We ran PET-OMat-S (machine-learned potential) on AsInS2Te (Imm2, No. 44) (remark: without LO-TO splitting) and found that its ω_max(Γ) is 318 1/cm. When LiTaZr (P6_3/mmc, No. 194) is calculated with PET-OMat-S (machine-learned potential) (remark: without LO-TO splitting), the ω_max(Γ) is 423 1/cm. When O4TiV (P2_1/m, No. 11) is calculated with MACE-MPA-0+D3(BJ) (machine-learned potential) (remark: without LO-TO splitting), the ω_max(Γ) is 960 1/cm. We ran r²SCAN on zinc-blende CdTe (F-43m) (+1.5% biaxial strain in the (001) plane, other dimensions held) (remark: without LO-TO splitting) and found that its ω_max(Γ) is 130 1/cm. Experiment gives unstrained CdTe (F-43m) a highest zone-centre phonon of 141 cm⁻¹ (Raman scattering). We ran PET-OMat-S (machine-learned potential) on GeSn5N8 (I-4) (remark: without LO-TO splitting) and found that its ω_max(Γ) is 721 1/cm. We ran PET-OMat-S (machine-learned potential) on Co3Mn5N2 (Pmm2, No. 25) (remark: without LO-TO splitting) and found that its ω_max(Γ) is 663 1/cm. We ran PBEsol on InSc2BN4 (Cm) (remark: without LO-TO splitting) and found that its ω_max(Γ) is 1022 1/cm. We ran PBEsol on As2Cl12Cs4Mn (R-3m, No. 166) (remark: without LO-TO splitting) and found that its ω_max(Γ) is 321 1/cm. We ran MACE-MPA-0 (machine-learned potential) on HfO9Pb3Ti2 (Pmm2, No. 25) (remark: without LO-TO splitting) and found that its ω_max(Γ) is 720 1/cm. We ran PBEsol on δ-tungsten carbide (-4.5% biaxial strain in the (0001) plane, other dimensions held) (remark: without LO-TO splitting) and found that its ω_max(Γ) is 695 1/cm. We ran PBE+D3 on GaInS2 (P-6m2, No. 187) (on the lattice of InGaSe2) (remark: without LO-TO splitting) and found that its ω_max(Γ) is 311 1/cm. When ScTaO4 (P-4m2) is calculated with MACE-MPA-0 (machine-learned potential) (remark: without LO-TO splitting), the ω_max(Γ) is 647 1/cm. We ran PBEsol on wurtzite AlP (P63mc) (remark: without LO-TO splitting) and found that its ω_max(Γ) is 433 1/cm. We ran GFN1-xTB (tight binding) on Ga3In2P5 (R3m, No. 160) (at 4 GPa) (remark: without LO-TO splitting) and found that its ω_max(Γ) is 409 1/cm. When arsenic telluride (As2Te3) (C2/m, No. 12) is calculated with PBE+D3(BJ) (remark: without LO-TO splitting), the ω_max(Γ) is 190 1/cm. Experimentally, it has a highest zone-centre phonon of 200 cm⁻¹ (alpha, monoclinic, powder, 300 K, Raman spectroscopy). When rock-salt CaO (Fm-3m) is calculated with SevenNet-0 (machine-learned potential) (remark: without LO-TO splitting), the ω_max(Γ) is 235 1/cm. When it is measured, the highest zone-centre phonon is 295 cm⁻¹ (infrared dielectric response). When GeSi7 (Cm) (at 2 GPa) is calculated with PET-MAD-S 1.6 (machine-learned potential) (remark: without LO-TO splitting), the ω_max(Γ) is 516 1/cm. When YScGa2N4 (I-4) is calculated with PET-OMat-S+D3(BJ) (machine-learned potential) (remark: without LO-TO splitting), the ω_max(Γ) is 600 1/cm. We ran LDA on SnSe (P63/mmc) (remark: without LO-TO splitting) and found that its ω_max(Γ) is 156 1/cm. When GaInSe2 (R3m, No. 160) (at 6 GPa) is calculated with SevenNet-0+D3(BJ) (machine-learned potential) (remark: without LO-TO splitting), the ω_max(Γ) is 288 1/cm. We ran SevenNet-0 (machine-learned potential) on B2 RuTa (Pm-3m, No. 221) (remark: without LO-TO splitting) and found that its ω_max(Γ) is 46 1/cm. When BiNa3O4 (Cmmm, No. 65) (-2.4% biaxial strain in the (001) plane) is calculated with PET-OMat-S (machine-learned potential) (remark: without LO-TO splitting), the ω_max(Γ) is 546 1/cm. When hcp scandium is calculated with PBEsol (remark: without LO-TO splitting), the ω_max(Γ) is 235 1/cm. When it is measured, the highest zone-centre phonon is 230.5 cm⁻¹ (inelastic neutron scattering). We ran LDA on NiSi2 (Fm-3m) (+3% biaxial strain in the (001) plane) (remark: without LO-TO splitting) and found that its ω_max(Γ) is 383 1/cm.